formula, space group, case, theory, remark, result, measured
Cs2PtCl6, No. 225, +0.75% uniaxial strain along [001], PBE, -, cell volume per atom 33.1 Å³/atom, unstrained Cs2PtCl6 (Fm-3m): volume 29.35 Å³/atom (diffraction)
HfZr3O8, P-4m2, -3% biaxial strain in the (001) plane, HSE06@PBE, -, computed energy gap 6.38 eV, -
PNbS4, No. 82, -, PBEsol, doubtful, single-crystal elastic constant C44 10.13 GPa; VRH Poisson's ratio 0.321; polycrystalline longitudinal elastic wave velocity vl 2.639 km s⁻¹; transverse acoustic velocity vT in polycrystalline form 1.354 km s⁻¹; Debye characteristic temperature from elastic data 155.2 K, -
CuFeOTe, No. 129, "+2.4% biaxial strain in the (001) plane, other dimensions held", rev-vdW-DF2, -, density of states within about 0.2 eV of the Fermi energy 0.955 states/eV per atom; DOS spin polarization near EF -54.53 %; maximum site-projected spin moment 3.272 μ_B; total energy per atom referenced to zero strain 11.73 meV per atom; average in-plane stress (σxx + σyy)/2 (tensile > 0) 4.189 GPa, -
Bi4SeTe5, No. 8, -, rVV10, -, enthalpy of formation -0.17 eV per atom, -
TiCr3O6, No. 146, +1.5% shear strain between [1-100] and [0001], PET-OMat-S (machine-learned potential), -, total energy per atom referenced to zero strain 0.695 meV per atom; stress in shear 1.444 GPa, -
AgSbS2, No. 47, -, PBEsol, -, longest Sb bond length in the first coordination shell 2.687 Å, -
CaMoS2Cl, No. 119, "+3% uniaxial strain along [100], other dimensions held", LDA, -, average nearest-neighbor distance ⟨dNN⟩ 2.453 Å; distance from sulfur to the closest atom in its first coordination shell 2.267 Å; longest S bond length in the first coordination shell 2.280 Å, -